Crystal & Space group & System & Method & Remark & Computed direct gap E$_g$,dir [eV] & experimental value \\
\hline
ScAlN2 & R3m & at 1.5 GPa & GGA-PBEsol & - & 3.106 & - \\
monoclinic PtSn$_2$Nb$_2$S$_{10}$ & Cm, #8 & - & PBE+D3(BJ) & doubtful: the gap is so narrow that the bands may be crossed or inverted & 0.170 & - \\
rhombohedral ordered Mg$_{0.5}$Zn$_{0.5}$O & R3m, #160 & pressurized to 12 GPa & GW (G0W0 from PBE) & - & 3.634 & Mg0.5Zn0.5O (alloy, P63mc): band gap 4.5 eV (film) \\
monoclinic LaAgW$_2$O$_8$ & C2/m, #12 & (001) biaxial strain, ε = -1% & HSE06@PBE & - & 4.884 & - \\
ZrSnS$_4$ & - & ultrathin sheet, +1% equibiaxial in-plane strain & HSE06@PBE & - & 1.830 & - \\
hexagonal Zr$_3$Si$_3$N$_8$ & P$\bar{6}$, #174 & - & GGA-PBEsol & - & 2.066 & - \\
RbCdF3 & Pm-3m & on the lattice of CsCdF3 & GGA-PBEsol & - & 4.223 & - \\
Ba2BiTaO6 & Pmm2 & on the lattice of Pb2BiTaO6 & HSE06@PBE & - & 3.347 & Ba2BiTaO6 (R-3): band gap 3.2 eV (film, 40 nm, optical absorption) \\
orthorhombic ordered Zr$_{0.75}$Hf$_{0.25}$O$_2$ & Pmm2, #25 & - & RPBE & - & 4.245 & - \\
Ta2O5 & Cmmm & - & HSE06@PBE & - & 4.560 & Ta2O5 (Amm2): band gap 4.0 eV (powder, diffuse reflectance) \\
Ba2ScNbO6 & P4/mmm & - & LDA & - & 0.654 & - \\
SnCdO$_2$ & - & ultrathin sheet & GGA-PBE & - & 2.493 & - \\
trigonal ordered ZnS$_{0.875}$Se$_{0.125}$ & P3m1, #156 & - & mBJ & - & 3.299 & - \\
NaLaHf2O6 & P4/mmm & - & PBE+U & - & 3.707 & - \\
alpha-CsCl & - & (001) biaxial strain, ε = -1.5% & r²SCAN & - & 5.786 & unstrained CsCl (Pm-3m): band gap 8.1 eV \\
YInN2 & Cm & +3.6% biaxial strain in the (010) plane, other dimensions held & GGA-PBEsol & - & 0.849 & - \\
rhombohedral Na$_3$H$_6$TaO$_7$ & R3, #146 & (0001) biaxial strain, ε = +1.6% & HSE & - & 6.147 & - \\
monoclinic ordered In$_{0.75}$Ga$_{0.25}$P$_{0.5}$As$_{0.5}$ & Cm, #8 & [010] axis strained uniaxially by -1% & HSE06@PBE & - & 0.827 & - \\
Sn3Ge5S4Se4 & - & sheet, +3% biaxial strain in its plane & HSE & - & 1.492 & - \\
monoclinic ordered CdIn$_{0.5}$Al$_{1.5}$O$_4$ & Cm, #8 & (001) biaxial strain, ε = +4.5% & r²SCAN & - & 1.441 & - \\
rhombohedral ordered CdS$_{0.25}$Se$_{0.25}$Te$_{0.5}$ & R3m, #160 & - & GGA-PBE & doubtful: the gap is so narrow that the bands may be crossed or inverted & 0.076 & - \\
orthorhombic Li$_3$VO$_4$ & Pmn2$_1$, #31 & [010] axis strained uniaxially by +1.6% & GGA-PBE & - & 3.961 & unstrained Li3VO4 (Pmn21): optical gap 3.87 eV (single crystal, UV-visible transmission edge) \\
LaSc2S4I & P4/mmm & -3% uniaxial strain along [100], other dimensions held & HSE03 & - & 1.280 & - \\
monoclinic LuInO$_3$ & C2/m, #12 & - & HSE03 & - & 3.988 & - \\
rhombohedral ordered AlP$_{0.5}$As$_{0.5}$ & R3m, #160 & - & GW (G0W0 from PBE) & - & 2.962 & - \\
monoclinic ordered Cd$_{0.5}$Hg$_{0.5}$ClBr & P2$_1$/m, #11 & [010] axis strained uniaxially by +1.6% & PBE+D3(BJ) & - & 2.166 & - \\
hexagonal RbAlSiO$_4$ & P6$_3$, #173 & +3% [11$\bar{2}$0] uniaxial strain, lateral dimensions fixed & HSE06@PBE & - & 6.104 & - \\
trigonal ordered Al$_{0.5}$Ga$_{0.5}$Sb & P3m1, #156 & - & GGA-PBEsol & doubtful: the gap is so narrow that the bands may be crossed or inverted & 0.144 & - \\
TiS2 & - & sheet & GGA-PBE & doubtful: the gap is so narrow that the bands may be crossed or inverted & 0.423 & - \\
monoclinic HfO$_2$ & - & - & HSE06@PBE & - & 5.991 & smallest direct gap 5.61 eV (monoclinic, powder, 300 K, diffuse reflectance) \\
tetragonal ZnSnO$_2$ & P4mm, #99 & - & PBE+D3 & - & 1.803 & - \\
orthorhombic Sn$_2$CO$_6$ & C222, #21 & - & GGA-PBE & - & 1.750 & - \\